Formula & Space group & System & lab value & Theory & Remark & Cell volume per atom [Å³ per atom] \\
\hline
ordered Ga$_{0.5}$Al$_{1.5}$O$_{3}$ & R3 & +1% [11$\bar{2}$0] uniaxial strain & - & PBEsol & - & 9 \\
ThB$_{12}$ & Fm$\bar{3}$m & +1.2% (111) biaxial strain & - & LDA & - & 8 \\
cubic Laves phase MgZn$_{2}$ & - & - & MgZn2 (P63/mmc): volume = 16.23 Å³/atom (diffraction) & vdW-DF & - & 17 \\
L10 PtPd & - & - & - & PET-OMat-S (machine-learned potential) & - & 15 \\
ordered Ba$_{2}$AsCl$_{0.2}$Br$_{0.8}$ & R$\bar{3}$m & - & - & PET-OMat-S (machine-learned potential) & - & 40 \\
Mo$_{2}$Sn$_{3}$S$_{10}$ & C2/m & -1.2% [010] uniaxial strain & - & rev-vdW-DF2 & - & 21 \\
ScZn$_{2}$Te$_{3}$F & P$\bar{6}$m2 & - & - & PET-MAD-S 1.6 (machine-learned potential) & - & 21 \\
TiTaVSi$_{6}$ & P2 & -3% (001) biaxial strain & - & SCAN & - & 13 \\
ZnCd3S4 & P-43m & P-42m order & - & Stillinger-Weber (force field) & - & 24 \\
O3-NaCrO$_{2}$ & - & -1% [1$\bar{1}$00] uniaxial strain & - & MACE-MPA-0+D3(BJ) (machine-learned potential) & not the ground state & 11 \\
Al$_{2}$PBi & R3m & -0.75% (11$\bar{2}$0) biaxial strain & - & PET-OMat-S (machine-learned potential) & - & 26 \\
Fe$_{2}$Pb & P6$_{3}$/mmc & - & - & MACE-MPA-0 (machine-learned potential) & - & 16 \\
ordered NiGe$_{0.25}$Si$_{0.75}$ & R3 & -2% (0001) biaxial strain & - & PBE & - & 12 \\
HgTiO$_{2}$Cl$_{2}$ & Pmm2 & - & - & PBE+D3(BJ) & - & 18 \\
ordered Ge$_{2.5}$Si$_{0.5}$N$_{4}$ & I$\bar{4}$ & -3% (100) biaxial strain & - & PBEsol & - & 11 \\
ordered In$_{0.75}$Al$_{0.25}$As$_{0.25}$Sb$_{0.75}$ & R3m & - & - & PBEsol & - & 25 \\
ScRuP & P-62m & -2% biaxial strain in the (0001) plane & - & PBE & - & 15 \\
orthorhombic tridymite (SiO2) & C2221 & +2.4% uniaxial strain along [100] & unstrained SiO2 (C2221): volume = 15.08 Å³/atom (diffraction) & LDA & - & 14 \\
cubic TaN & - & - & TaN (P6/mmm): volume = 11.31 Å³/atom (diffraction) & PET-OMat-S (machine-learned potential) & - & 11 \\
YScO3 & P2/m & +0.5% biaxial strain in the (001) plane & - & PBE & - & 13 \\
zinc blende CdS & F$\bar{4}$3m & -3% (001) biaxial strain & unstrained CdS (F-43m): volume = 24.81 Å³/atom (diffraction) & PBE & - & 26 \\
BaSrZrSnO$_{6}$ & F$\bar{4}$3m & - & - & LAK & - & 14 \\
Na4MgAu & I422 & +3% biaxial strain in the (110) plane & - & MACE-MPA-0 (machine-learned potential) & - & 30 \\
HfSnO$_{4}$ & P2/c & - & - & PBE & - & 13 \\
Al2TeSe & Cm & - & - & PET-OMat-S+D3(BJ) (machine-learned potential) & - & 28 \\
GeTe & Pnma & - & GeTe (Fm-3m): volume = 26.81 Å³/atom (diffraction) & rVV10 & - & 29 \\
ordered InP$_{0.25}$Sb$_{0.75}$ & Cm & - & - & PBEsol & - & 32 \\
Sn$_{2}$Sb$_{2}$Se$_{5}$ & Cm & -2% [100] uniaxial strain & - & SevenNet-0 (machine-learned potential) & - & 29 \\
elpasolite Cs$_{2}$NaScF$_{6}$ & - & - & - & PET-OMat-S (machine-learned potential) & - & 18 \\
NaCl-type LaN & - & - & volume = 18.30 Å³/atom (diffraction) & r²SCAN & - & 19 \\
PbGeCTe & P3m1 & - & - & LDA & - & 21 \\
Ba2ZrTiO6 & Fm-3m & -1.6% biaxial strain in the (110) plane & - & SevenNet-l3i5+D3(BJ) (machine-learned potential) & - & 14 \\